DFT results

Formula & Symmetry & System & lab value & Method & Remark & Result \\
\hline
Fe₅Co₃B₈ & Cm & - & - & PBEsol & - & spin polarisation near the Fermi level -55.33 %; largest spin moment on one atom 1.087 μB \\
FeIr8 & I4/mmm & +3% biaxial strain in the (001) plane, other dimensions held & - & r²SCAN & - & spin polarisation near the Fermi level 15.60 %; largest spin moment on one atom 3.277 μB; mean in-plane stress, positive in tension 19.83 GPa \\
CaNiO₃ & Pm3̄m & - & - & HSE06 & - & spin polarisation near the Fermi level -11.44 % \\
MoNi₇ & Fm3̄m & -3% (001) biaxial strain & - & PBEsol & - & spin polarisation near the Fermi level -22.67 %; largest spin moment on one atom 0.550 μB; energy relative to the unstrained cell 19.72 meV/atom; mean in-plane stress, positive in tension -10.02 GPa \\
MgRh₆Ni & C2/m & - & - & PBEsol & - & spin polarisation near the Fermi level -4.57 %; largest spin moment on one atom 0.345 μB \\
Eu₂CdAsSb & Cmc2₁ & - & - & PBEsol & - & spin polarisation near the Fermi level 97.53 %; largest spin moment on one atom 6.597 μB \\
Gd₂Pd₆In & P3̄m1 & - & - & PBEsol & - & spin polarisation near the Fermi level -3.26 %; largest spin moment on one atom 6.974 μB \\
CoPt₂Cu₅ & I4/mmm & constrained to the CoPt₂Ni₅ lattice & - & PBEsol & doubtful & spin polarisation near the Fermi level -52.77 % \\
CrP₂Se₆ & R3 & - & - & LDA & doubtful: the average over energy may be far from the value at the Fermi level itself, and can even change the other way & spin polarisation near the Fermi level 85.89 % \\
ScTi₄Tl₅ & P4/mmm & - & - & r²SCAN & - & spin polarisation near the Fermi level -10.99 %; largest spin moment on one atom 0.478 μB \\
MnPt₂Ni₃ & Pmmm & pressure: 8 GPa & - & PBEsol & - & spin polarisation near the Fermi level 12.98 %; largest spin moment on one atom 2.858 μB \\
ScCoF6 & R-3 & - & - & BEEF-vdW & - & spin polarisation near the Fermi level -100 %; largest spin moment on one atom 3.133 μB \\
Sr3MnN3 & P63/m & -0.5% biaxial strain in the (0001) plane & - & r²SCAN & doubtful & spin polarisation near the Fermi level 64.40 % \\
CoNiCl₆ & P3̄1m & - & - & r²SCAN+rVV10 & - & spin polarisation near the Fermi level 99.33 %; largest spin moment on one atom 1.014 μB \\
KPrS2 & R-3m & -1.6% biaxial strain in the (0001) plane & - & PBEsol & - & spin polarisation near the Fermi level 100 %; largest spin moment on one atom 1.899 μB \\
Sc₃CoPt₂ & P4/mmm & -1.5% (001) biaxial strain & - & PBEsol & doubtful & spin polarisation near the Fermi level 4.14 %; largest spin moment on one atom 0.635 μB \\
LiMnIrO₆ & P3̄1m & - & - & vdW-DF2 & - & spin polarisation near the Fermi level 37.66 %; largest spin moment on one atom 2.196 μB \\
CeAuGe & P63mc & - & ordered moment 1.05 μB (for Ce, 1.5 K, neutron powder diffraction) & mBEEF & - & spin polarisation near the Fermi level 89.73 %; largest spin moment on one atom 0.934 μB \\
CsRbIrCl₄Br₂ & I4̄m2 & +3.6% (001) biaxial strain, out-of-plane dimension fixed & - & AM05 & - & spin polarisation near the Fermi level -69.06 %; largest spin moment on one atom 0.587 μB \\
MnAu6Ag2 & C2/m & -2.4% biaxial strain in the (100) plane & - & HSE06 & doubtful & spin polarisation near the Fermi level 4.99 % \\
Mn3AlTe6 & Pm & - & - & PBEsol & doubtful & spin polarisation near the Fermi level 13.78 % \\
VW3Se6Te2 & P-6m2 & - & - & mBEEF & - & spin polarisation near the Fermi level -44.15 %; largest spin moment on one atom 1.103 μB \\
RhAgP₂O₈ & C2/m & +3% (001) biaxial strain & - & r²SCAN & - & spin polarisation near the Fermi level -21.58 %; largest spin moment on one atom 0.442 μB; mean in-plane stress, positive in tension 5.163 GPa \\